| Formula | Space group | Functional | Remark | Result | expt. |
|---|---|---|---|---|---|
| AlFeY | Pnma | r²SCAN | - | largest site-resolved magnetic moment 2.74 μB; saturation magnetisation μ_0M_s 0.00 T; unsigned degree of spin polarisation at E_F 0.00 %; magnetic energy difference ΔE = E_other − E_FM (lowest-energy other order) -55 meV per magnetic atom | AlFeY (MgZn2 type, P63/mmc): saturation moment per atom = 0.033 μB |
| K2CuMn2(SH)S3 | Cm | r²SCAN | - | largest site-resolved magnetic moment 3.95 μB; saturation magnetisation μ_0M_s 0.00 T; magnetic energy difference ΔE = E_other − E_FM (lowest-energy other order) -252 meV per magnetic atom | - |
| CaCr₆Sn | Cmcm | r²SCAN | - | largest site-resolved magnetic moment 3.01 μB; saturation magnetisation μ_0M_s 0.00 T | - |
| palladium(II) disulfate (PdS₂O₇) | P4̄n2 | vdW-DF-cx | - | largest site-resolved magnetic moment 0.63 μB; saturation magnetisation μ_0M_s 0.00 T; magnetic energy difference ΔE = E_other − E_FM (lowest-energy other order) -15 meV per magnetic atom | - |
| GeTi₇ | C2/m | r²SCAN | - | largest site-resolved magnetic moment 0.50 μB; saturation magnetisation μ_0M_s 0.00 T; unsigned degree of spin polarisation at E_F 1 % | - |
| BaNi₂O₆Si | Cm | r²SCAN+U | the magnetic order is undecided | largest site-resolved magnetic moment 1.68 μB; saturation magnetisation μ_0M_s 0.09 T | - |
| Y2FeRu | I4/mmm | r²SCAN | - | largest site-resolved magnetic moment 3.01 μB; saturation magnetisation μ_0M_s 0.00 T; unsigned degree of spin polarisation at E_F 0.00 %; magnetic energy difference ΔE = E_other − E_FM (lowest-energy other order) -59 meV per magnetic atom | - |
| IrRu₂V | Cmcm | r²SCAN | - | largest site-resolved magnetic moment 0.53 μB; saturation magnetisation μ_0M_s 0.08 T; unsigned degree of spin polarisation at E_F 8 %; magnetic energy difference ΔE = E_other − E_FM (lowest-energy other order) 12 meV per magnetic atom | - |
| FNiSe₅Si₂ | P1 | r²SCAN+rVV10 | - | largest site-resolved magnetic moment 0.61 μB; saturation magnetisation μ_0M_s 0.00 T; unsigned degree of spin polarisation at E_F 35 % | - |
| CuIrO₂ | Pmmm | r²SCAN | the magnetic order is undecided | largest site-resolved magnetic moment 0.40 μB; saturation magnetisation μ_0M_s 0.00 T; unsigned degree of spin polarisation at E_F 0.00 %; magnetic energy difference ΔE = E_other − E_FM (lowest-energy other order) -4 meV per magnetic atom | - |
| L12 Ni3Pd | Pm-3m | PBEsol | - | largest site-resolved magnetic moment 0.71 μB; saturation magnetisation μ_0M_s 0.59 T; unsigned degree of spin polarisation at E_F 81 %; magnetic energy difference ΔE = E_other − E_FM (lowest-energy other order) 57 meV per magnetic atom | Ni0.75Pd0.25 (alloy, Fm-3m): saturation moment per atom = 0.59 μB |
| YCoTiI7 | P-1 | r²SCAN+U+rVV10 | the magnetic order is undecided | largest site-resolved magnetic moment 2.62 μB; saturation magnetisation μ_0M_s 0.00 T; magnetic energy difference ΔE = E_other − E_FM (lowest-energy other order) -5 meV per magnetic atom | - |
| LiMg2CoFeS5 | P1 | r²SCAN | - | largest site-resolved magnetic moment 3.59 μB; saturation magnetisation μ_0M_s 0.11 T; magnetic energy difference ΔE = E_other − E_FM (lowest-energy other order) -164 meV per magnetic atom | - |
| FeNTi₃ | Pm3̄m | r²SCAN | - | largest site-resolved magnetic moment 2.91 μB; saturation magnetisation μ_0M_s 0.36 T; unsigned degree of spin polarisation at E_F 16 %; magnetic energy difference ΔE = E_other − E_FM (lowest-energy other order) 4 meV per magnetic atom | - |
| molybdenum(III) fluoride (MoF₃) | R3̄c | r²SCAN+U | - | largest site-resolved magnetic moment 1.75 μB; saturation magnetisation μ_0M_s 0.00 T; magnetic energy difference ΔE = E_other − E_FM (lowest-energy other order) -12 meV per magnetic atom | ordered moment = 3 μB (distorted ReO3 type, for Mo) |
| Mn₂SnZn | Cmcm | r²SCAN+rVV10 | - | largest site-resolved magnetic moment 3.81 μB; saturation magnetisation μ_0M_s 0.00 T; unsigned degree of spin polarisation at E_F 0.00 %; magnetic energy difference ΔE = E_other − E_FM (lowest-energy other order) -33 meV per magnetic atom | - |
| Mg₅MnO₈V₂ | I2₁2₁2₁ | r²SCAN+U | - | largest site-resolved magnetic moment 4.17 μB; saturation magnetisation μ_0M_s 0.00 T; magnetic energy difference ΔE = E_other − E_FM (lowest-energy other order) -142 meV per magnetic atom | - |
| La2FeGe4 | Amm2 | PBEsol | the magnetic order is undecided | largest site-resolved magnetic moment 1.37 μB; saturation magnetisation μ_0M_s 0.14 T; unsigned degree of spin polarisation at E_F 14 %; magnetic energy difference ΔE = E_other − E_FM (lowest-energy other order) 0.0 meV per magnetic atom | - |
| Ac₂CoN₂ | I4/mmm | PBEsol | - | largest site-resolved magnetic moment 1.11 μB; saturation magnetisation μ_0M_s 0.17 T; unsigned degree of spin polarisation at E_F 65 %; magnetic energy difference ΔE = E_other − E_FM (lowest-energy other order) 8 meV per magnetic atom | - |
| Ag₄CdFe₂HfO₈ | C2/m | r²SCAN | - | largest site-resolved magnetic moment 3.92 μB; saturation magnetisation μ_0M_s 0.00 T; magnetic energy difference ΔE = E_other − E_FM (lowest-energy other order) -47 meV per magnetic atom | - |
| Ba₂LuO₅ | P2 | r²SCAN | the magnetic order is undecided | largest site-resolved magnetic moment 0.29 μB; saturation magnetisation μ_0M_s 0.04 T; magnetic energy difference ΔE = E_other − E_FM (lowest-energy other order) 0.0 meV per magnetic atom | - |
| V(AsO4)F | C2/c | r²SCAN+U+rVV10 | - | largest site-resolved magnetic moment 0.81 μB; saturation magnetisation μ_0M_s 0.14 T; magnetic energy difference ΔE = E_other − E_FM (lowest-energy other order) 1 meV per magnetic atom | - |
| AlInNbSe₅ | C2/m | r²SCAN+rVV10 | the magnetic order is undecided | largest site-resolved magnetic moment 0.29 μB; saturation magnetisation μ_0M_s 0.00 T; unsigned degree of spin polarisation at E_F 0.00 %; magnetic energy difference ΔE = E_other − E_FM (lowest-energy other order) -2 meV per magnetic atom | - |
| Ag₂CuO₄P | P2₁/c | r²SCAN+rVV10 | the magnetic order is undecided | largest site-resolved magnetic moment 0.65 μB; saturation magnetisation μ_0M_s 0.11 T; unsigned degree of spin polarisation at E_F 86 %; magnetic energy difference ΔE = E_other − E_FM (lowest-energy other order) 0.0 meV per magnetic atom | - |
| BaGaN₂Ti₅ | Cmcm | r²SCAN | the magnetic order is undecided | largest site-resolved magnetic moment 0.09 μB; saturation magnetisation μ_0M_s 0.01 T; unsigned degree of spin polarisation at E_F 5 % | - |
| GaO₄Ru | P2₁/c | r²SCAN | - | largest site-resolved magnetic moment 1.40 μB; saturation magnetisation μ_0M_s 0.00 T; magnetic energy difference ΔE = E_other − E_FM (lowest-energy other order) -157 meV per magnetic atom | - |
| NbWMn6 | P4/mmm | r²SCAN | - | largest site-resolved magnetic moment 3.73 μB; saturation magnetisation μ_0M_s 0.29 T; unsigned degree of spin polarisation at E_F 26 %; magnetic energy difference ΔE = E_other − E_FM (lowest-energy other order) -74 meV per magnetic atom | - |
| CoLiPd₂ | P6̄m2 | r²SCAN | - | largest site-resolved magnetic moment 2.13 μB; saturation magnetisation μ_0M_s 0.49 T; unsigned degree of spin polarisation at E_F 55 % | - |
| Co₃RhSi₂ | R3̄m | r²SCAN | the magnetic order is undecided | largest site-resolved magnetic moment 1.91 μB; saturation magnetisation μ_0M_s 0.55 T; unsigned degree of spin polarisation at E_F 27 %; magnetic energy difference ΔE = E_other − E_FM (lowest-energy other order) 2 meV per magnetic atom | - |
| Co₂Hf₂N₅Nb | P2₁/m | r²SCAN | the magnetic order is undecided | largest site-resolved magnetic moment 1.96 μB; saturation magnetisation μ_0M_s 0.03 T; unsigned degree of spin polarisation at E_F 42 % | - |
| Mn(O₂)(SO₄)·4H₂O | C2/c | r²SCAN+U+rVV10 | - | largest site-resolved magnetic moment 2.46 μB; saturation magnetisation μ_0M_s 0.00 T; magnetic energy difference ΔE = E_other − E_FM (lowest-energy other order) -59.7 meV per magnetic atom | - |
| LaMnF6 | P21/m | r²SCAN+U | - | largest site-resolved magnetic moment 3.25 μB; saturation magnetisation μ_0M_s 0.00 T; magnetic energy difference ΔE = E_other − E_FM (lowest-energy other order) -24 meV per magnetic atom | - |